Compound; Symmetry; System; Functional; Remark; Result; lab value
spinel cadmium aluminum selenide; -; -; DFT-HSE06; -; calculated band-gap energy 2.39 eV; CdAl2Se4 (I-4): optical gap = 2.95 eV (assuming a direct transition, at room temperature, by optical transmittance and reflectance, on a single crystal)
(H + Br)/Si(111) at coverages θ_H = 2/3 and θ_Br = 1/3; -; -; DFT-PBEsol; -; grafting energy E_graft -0.256 eV per site; -
PtIrCl8; C2/m; (001) surface; r2SCAN+rVV10; -; surface formation energy 0.12 J/m^2; -
TlCuBeSe₂; Cmme; -; DFT-r2SCAN; -; ΔEf -0.53 eV/atom; -
Pt2SnSb; Pmma; -; DFT-r2SCAN; -; total magnetic moment per atom 0.00 Bohr magnetons per atom; -
EuFe₂P₂; I4/mmm; -; DFT-r2SCAN; -; mean atomic volume 16.6 A^3/atom; -
sulvanite-type copper niobium selenide; -; interstitial hydrogen atom (Hᵢ); the study of a defect (r2SCAN+rVV10, against HSE06's band edges); -; "energy of formation of the defect with the Fermi energy at the gap centre, in the growth limit that favours it 2.03 eV; formation energy of H_i⁺ at the VBM 1.04 eV"; -
germanium in +1%-strained Al₂₆Ga₂₀B₂N₄₈; -; -; HSE (32% exact exchange); -; formation energy relative to the unstrained binary compounds 79 meV per cation; -
CaAl₂Si₂; P-3m1; -; DFT-r2SCAN; -; mean atomic volume 21.1 A^3/atom; volume = 21.11 Å³/atom (diffraction)
CaPaRu₂; Fm-3m; -; DFT-r2SCAN; -; ΔEf -0.19 eV/atom; -
C40 niobium disilicide; P6₂22; -; DFT-r2SCAN; -; "mass density 5.67 g/cm³; cohesive energy (E_coh) 5.79 eV/atom; density of states at the Fermi level 0.34 per eV per atom"; density = 5.7 g/cm³ (hexagonal, 298 K)
GaN: GaN with 1 Al and 2 H added, and 1 Ga removed, in charge state +2, structure 2b1288; -; -; our DFT code (PBEsol); -; E − E_initial -0.25 eV; -
In recoil in GaAs; -; -; VASP (LDA); -; "displacement energy Ed 11.0 eV; electron threshold energy for knock-on displacement 409 keV; Ea (return) 0.373 eV; relaxation volume per defect pair -5.06 Å3"; -
KCa(N₃)₃; R-3m; -; DFT-HSE06; -; ΔEf 0.00 eV/atom; -
BeGa₂Se₄; I-4; -; DFT-r2SCAN; -; calculated min. direct gap 2.34 eV; -
LiNbO₂ (lithium niobite); P6₃/mmc; -; DFT-r2SCAN; -; calculated min. direct gap 1.84 eV; -
gallium-doped silicon grown at 900 °C with a dopant concentration of 10^19.85 cm⁻³; -; -; VASP (PBEsol with hybrid band edges); -; "common logarithm of the number of holes per cubic centimeter 19.85; EA − EV 0.0431 eV; log10 dopant solubility [cm^-3] 19.47; supersaturation of the dopant 0.179 eV"; -
NiCuZn; C2/m; -; DFT-r2SCAN; -; "mass density 8.97 g/cm³; cohesive energy (E_coh) 3.46 eV/atom; density of states at the Fermi level 0.37 per eV per atom"; -
α-sodium alanate; -; -; rev-vdW-DF2; -; ΔEf -0.19 eV/atom; formation enthalpy = -113 kJ/mol
spinel magnesium orthosilicate; -; neutral silicon vacancy defect (Vac(Si)), at the Si-rich extreme; DFT-r2SCAN; -; defect formation enthalpy ΔHf 15.71 eV; -
WSe₃Cl; P-1; (010)-oriented surface; r2SCAN+rVV10; perhaps lowered by a distortion; surface formation energy 0.17 J/m^2; -
Rb₃WO₄F; I4/mcm; -; DFT-r2SCAN; -; total magnetic moment per atom 0.00 Bohr magnetons per atom; -
Ta2N; P-31m; (20-21) surface; DFT-r2SCAN; -; work function φ 3.65 eV; -
K4PbF6; R-3c; compare: mixture; PBEsol against the same mixture; -; PBEsol decomposition energy ΔE_decomp (compound minus competing-phase mixture) 45 meV atom⁻¹; -